Sn2Pd2U (No. 139) | r2SCAN meta-GGA | formation enthalpy -0.46 eV/atom
Cu2Co2MoTi3 (No. 99) | HSE06 hybrid DFT | formation enthalpy 0.07 eV/atom
Al3Cu3Co2 (No. 47) | GGA-PBEsol | formation enthalpy -0.22 eV/atom
Pb2Ag2La (No. 139) | SCAN+rVV10 | formation enthalpy -0.36 eV/atom
BiCoS3 (No. 12) | PET-OMat-S (machine-learned potential) (remark: doubtful: it includes the strain energy of another functional's geometry) | formation enthalpy -0.25 eV/atom
AuKCl4 (No. 15) | r2SCAN meta-GGA | formation enthalpy -1.11 eV/atom; vs lab value: AuKCl4 (P21/c): formation enthalpy = -609 kJ/mol, or -1.052 eV/atom (isoperibol solution calorimetry)
IrNaS2 (No. 164) | r2SCAN meta-GGA | formation enthalpy -0.88 eV/atom
ordered Cs1.5Na1.5Sb (No. 156) | SCAN (remark: doubtful: it includes the strain energy of another functional's geometry) | formation enthalpy -0.46 eV/atom